DFT results

We ran HSE12 on vacancy-ordered double perovskite Rb2PdBr6 (Fm-3m) and found that its calculated smallest direct gap is 1.586 eV.
We ran PBEsol0 on In2AlGaSe6 (P1) (+0.75% uniaxial strain along [001]) and found that its calculated smallest direct gap is 2.548 eV.
When C12H18Cd2Cl4N6Se2 (P-1) is calculated with r2SCAN+D4, the calculated smallest direct gap is 2.920 eV.
When SnMgSe2 (Pmmn) is calculated with rev-vdW-DF2, the calculated smallest direct gap is 0.876 eV.
We ran HSE06@PBE on GaAlN$_{2}$ (Cm, monoclinic) (-2.4% (001) biaxial strain) and found that its calculated smallest direct gap is 4.455 eV.
When CdZn4S2Se3 (R3m) (+2.4% biaxial strain in the (0001) plane, other dimensions held) is calculated with PBEsol, the calculated smallest direct gap is 1.084 eV.
We ran LDA on Pb$_{2}$SnS$_{3}$ (Pmmn, orthorhombic) (+1% (001) biaxial strain) and found that its calculated smallest direct gap is 0.668 eV.
When Pb$_{2}$ZnS$_{3}$ (I4/mmm, tetragonal) is calculated with HSE06, the calculated smallest direct gap is 1.865 eV and the hole mass (harmonic mean over directions) is 0.493 m_e.
When GaAl$_{6}$NAs$_{6}$ (Cm, monoclinic) (uniaxial strain ∥ [100]: +2.4%, transverse dimensions constant) is calculated with HSE06, the calculated smallest direct gap is 0.983 eV.
When Mg$_{3}$Nb$_{2}$O$_{8}$ (C2/m, monoclinic) is calculated with HSE06, the calculated smallest direct gap is 6.215 eV.
We ran r2SCAN0 on Sr3Mg2P4 (C2/m) (+1% biaxial strain in the (100) plane) (remark: doubtful) and found that its calculated smallest direct gap is 1.408 eV.
When In$_{2}$GaAl$_{2}$Sb$_{5}$ (I$\bar{4}$m2, tetragonal) is calculated with B3LYP, the calculated smallest direct gap is 1.091 eV.
We ran r2SCAN on stannite copper cadmium tin sulphide (I$\bar{4}$2m, tetragonal) (uniaxial strain ∥ [100]: +1%, transverse dimensions constant) and found that its calculated smallest direct gap is 0.282 eV. Experimentally, unstrained Cu2CdSnS4 (I-42m) has a band gap of 1.38 eV.
When Ga2Te5 (C2/c) is calculated with rev-vdW-DF2, the calculated smallest direct gap is 0.492 eV. In the lab, Ga2Te5 (I4/m) shows a smallest direct gap of 1.36 eV (film, optical absorption corrected for scattering).
When Cd$_{7}$PbS$_{7}$Se (R3m, rhombohedral) is calculated with r2SCAN-L, the calculated smallest direct gap is 1.169 eV.
When CdS (cadmium(II) sulfide) (P3m1, trigonal) is calculated with GW (G0W0 from r2SCAN), the calculated smallest direct gap is 2.153 eV. Measurements on CdS (P63mc) find a band gap of 2.4 eV (bulk).